1. HfNbGe₂Si₂ in C2, no. 5, under uniaxial strain of +0.5% in the [010] direction: GGA-PBE electronic DOS in a window of about ±0.2 eV centered on the Fermi energy 0.289 states/eV per atom, strain energy 0.288 meV per atom, uniaxial stress (tension positive) 1.212 GPa
2. Ti4FeIr2Cu in R-3m: MACE-MPA-0 (machine-learned potential) volume per atom 15 Å^3/atom
3. ordered Ba₀.₅Sr₀.₅WO₄ in I4̄, no. 82: GGA-PBEsol (remark: doubtful) me* 1.95 m0
4. zinc-blende AlP, fixed GaP cell: GGA-PBE νH 0.247, polycrystalline longitudinal sound velocity 7.840 km/s, transverse wave speed cT in a polycrystalline solid 4.541 km/s, elastic-constant Debye temperature TD 541.3 K [measured: unstrained AlP (F-43m): Debye temperature = 687 K (300 K)]
5. Ti3HfCP3 in R3m: PET-MAD-S 1.6 (machine-learned potential) G_VRH 93.81 GPa, E_Hill 235.9 GPa, C11 273.2 GPa, C12 98.07 GPa, C13 118.2 GPa, C33 242.6 GPa
6. beta-cristobalite SiO2 in I-42d, +0.5% biaxial strain in the (001) plane: GGA-PBE lowest optical-branch frequency at the BZ center (negative for an imaginary mode) 117.0 1/cm, average high-frequency dielectric constant 2.190, n∞ (orientational average) 1.480, Δn (ne − no) 0.001 [measured: unstrained SiO2 (amorphous): electronic permittivity = 2.1, refractive index = 1.46 (infrared); unstrained SiO2 (quartz, P3121): size of the birefringence = 0.009 (approximate value)]
7. PdNiSi₂ in Pmn2₁, no. 31, under biaxial strain of -0.5% in the (100) plane: SevenNet-l3i5 (machine-learned potential) strain energy 0.181 meV per atom, mean in-plane stress (negative in compression) -0.427 GPa
8. ordered Ta₀.₂₅Nb₀.₇₅N in Pmm2, no. 25: r²SCAN theoretical Eg 0.0 eV
9. TiBiFe2O6 in R3, +2% biaxial strain in the (0001) plane, other dimensions held: GGA-PBEsol electronic DOS in a window of about ±0.2 eV centered on the Fermi energy 0.788 states/eV per atom, spin polarization near EF 23.35 %, maximum local spin moment 3.593 Bohr magnetons, mean in-plane stress (negative in compression) 7.377 GPa
10. Ta4NbC5 in R-3m, -1% biaxial strain in the (0001) plane: GGA-PBE a 3.136 Å, cell parameter along the c axis 39.08 Å, crystallographic density Dx 13.12 g/cm3, avg. NN distance rNN 2.227 Å, distance from carbon to the closest atom in its first coordination shell 2.219 Å, longest C bond length in the first coordination shell 2.240 Å
11. AgAlO₂ in P6₃/mmc, no. 194, (0001) in-plane biaxial strain of +4.5%, no out-of-plane cell relaxation: GGA-PBEsol (remark: without LO-TO splitting) highest optical phonon frequency at Γ 716 1/cm [measured: unstrained AgAlO2 (3-layer polytype, R-3m): highest zone-centre phonon = 711 cm⁻¹ (powder, Raman)]
12. ordered In₀.₅Ga₀.₅Sb in P3m1, no. 156, under biaxial strain of -1.2% in the (101̄0) plane: DFT-LDA volume per atom 30 Å^3/atom